When Zr12In2SnBi in Fm-3 is calculated with r²SCAN, the ΔEf is -0.31 eV atom⁻¹.

When Hf3RuCo2 in P-3m1 is calculated with PBEsol, the ΔEf is -0.49 eV atom⁻¹.

When half-Heusler ZrNiSn in F-43m is calculated with SevenNet-0 (machine-learned potential), the polycrystalline longitudinal elastic wave velocity vl is 4.529 km/s, the transverse elastic wave velocity in the polycrystal is 1.985 km/s and the Debye characteristic temperature from elastic data is 247.9 K. Experimentally, it has a Debye temperature of 398 K (from elastic constants, speeds of sound).

We ran PBEsol on Mn2SnGe in I4mm ((001) in-plane biaxial strain of +3%, no out-of-plane cell relaxation) and found that its electronic DOS in a window of about ±0.2 eV centered on the Fermi energy is 0.765 states/eV per atom, its average Fermi velocity is 1.331 10⁵ m/s, its strain-induced change in total energy is 26.86 meV per atom and its average in-plane stress (σxx + σyy)/2 (tensile > 0) is 8.943 GPa.

We ran PET-OMAD-S (machine-learned potential) on Sn6GeSi3 in R3m (biaxially strained by -1.5% in the (0001) plane) and found that its strain-induced change in total energy is 3.746 meV per atom and its average in-plane stress (σxx + σyy)/2 (tensile > 0) is -1.417 GPa.

When Ca3Fe2O5F2 in I4/mmm is calculated with r²SCAN, the ΔEf is -2.76 eV atom⁻¹.

When CsAuTeSe2 in C2/c is calculated with HSE06 (remark: doubtful: it includes the strain energy of another functional's geometry), the ΔEf is -0.53 eV atom⁻¹.

We ran r²SCAN on γ''-NbNi3 in I4/mmm (+0.75% biaxial strain in the (001) plane) and found that its electronic DOS in a window of about ±0.2 eV centered on the Fermi energy is 0.401 states/eV per atom, its average Fermi velocity is 4.198 10⁵ m/s, its strain-induced change in total energy is 1.244 meV per atom and its average in-plane stress (σxx + σyy)/2 (tensile > 0) is 2.349 GPa.